DFT results

compound; symmetry; system; theory; remark; result; experiment
TaMoSe4; P-6m2; -; PBE+D3(BJ); -; "lattice constant a 3.354 Å; lattice constant c 12.65 Å; ρ_calc 7.986 g/cm3; mean NN distance 2.562 Å"; -
Cd2HgS2Se; P3m1, No. 156; -0.8% biaxial strain in the (0001) plane; PET-OMAD-S (machine-learned potential); -; "strain energy Es 0.982 meV per atom; average in-plane stress (σxx + σyy)/2 (tensile > 0) -0.738 GPa"; -
SiGe5N8; Pm; -0.75% biaxial strain in the (001) plane; GGA-PBEsol; -; "strain energy Es 1.645 meV per atom; average in-plane stress (σxx + σyy)/2 (tensile > 0) -2.783 GPa"; -
SiSn; P63mc, No. 186; -; r²SCAN+rVV10; doubtful: it includes the strain energy of another functional's geometry; heat of formation 0.17 eV per atom; -
HfTi2N3 (hafnium titanium nitride); P-3m1, No. 164; -; SevenNet-l3i5 (machine-learned potential); -; wavenumber of the lowest-lying optical phonon at the Brillouin zone centre (negative if imaginary) 123.9 cm-1; -
NbNi4Sn intermetallic; F-43m, No. 216; -; PET-OMat-S (machine-learned potential); -; average volume per atom 13.3 Å³ per atom; -
YAl3O6 (yttrium aluminum oxide); R3, No. 146; -; HSE; -; computed Eg (direct) 6.809 eV; -
Ag3Cu4Al3; P3m1; +3% biaxial strain in the (0001) plane; r²SCAN; -; "electronic DOS in a window of about ±0.2 eV centered on the Fermi energy 0.236 states/eV per atom; average in-plane stress (σxx + σyy)/2 (tensile > 0) 4.695 GPa"; -
MnSbO3F; P21/c, No. 14; -; PBE+U; -; average volume per atom 13.1 Å³ per atom; -
CoPd3; P4/mmm; at 8 GPa; GGA-PBEsol; -; average volume per atom 13.2 Å³ per atom; -
NiAl2 intermetallic; Immm, No. 71; -; GGA-PBE; without LO-TO splitting; ω_max(Γ) 440 cm-1; -
rhombohedral BiFeO3; R3c; -; MACE-MPA-0 (machine-learned potential); -; average volume per atom 13.1 Å³ per atom; volume 12.47 Å³/atom (295 K, diffraction)
GeSi4C; P3m1, No. 156; +1% biaxial strain in the (0001) plane; MACE-MPA-0 (machine-learned potential); -; average volume per atom 17.7 Å³ per atom; -
WMoRuO9; P4mm; -; DFT-LDA; doubtful: it includes the strain energy of another functional's geometry; heat of formation -1.89 eV per atom; -
hexagonal chromium disilicide; -; -; HSEsol; -; computed bandgap energy 1.36 eV; band gap 0.35 eV
ZrW5N6; P-31m; +1% uniaxial strain along [1-100]; GGA-PBE; -; average volume per atom 10.5 Å³ per atom; -
TiGaSb (titanium gallium antimonide); Fdd2, No. 43; +0.8% biaxial strain in the (010) plane; GGA-PBEsol; -; "d_max from Ti to its first coordination shell 3.470 Å; strain along the (010) plane normal -0.361 %"; -
Sn5Ge6Si3; R3m, No. 160; -1.5% biaxial strain in the (0001) plane; GGA-PBEsol; -; "lattice constant a 4.138 Å; lattice constant c 72.46 Å; ρ_calc 5.162 g/cm3; mean NN distance 2.498 Å; shortest Sn–neighbor distance in the first coordination shell 2.556 Å; d_max from Sn to its first coordination shell 2.821 Å"; -
barium zinc oxide (BaZnO2); P3121, No. 152; +1.5% biaxial strain in the (0001) plane; HSE06@PBE; -; computed Eg (direct) 3.844 eV; -
Ag5F3Cl2; R-3m, No. 166; at 3 GPa; GGA-PBEsol; -; average volume per atom 15.0 Å³ per atom; -
TaNbC2 (tantalum niobium carbide); P-6m2, No. 187; P-6m2 order with 25% unlike pairs; GGA-PBE; -; "lattice constant a 3.053 Å; lattice constant c 5.747 Å; ρ_calc 10.66 g/cm3; mean NN distance 2.273 Å"; -
Al2PAs; R3m, No. 160; +1.2% biaxial strain in the (0001) plane; r²SCAN; -; average volume per atom 22.1 Å³ per atom; -
cesium hexafluorostannate(IV) (Cs2SnF6); Fm-3m, No. 225; -; PET-MAD-S 1.6 (machine-learned potential); without LO-TO splitting; ω_max(Γ) 552 cm-1; -
As4Se3S3; -; ultrathin sheet; GGA-PBE; doubtful; directional harmonic mean hole mass ⟨1/mh*⟩⁻¹ 1.054 m_e; -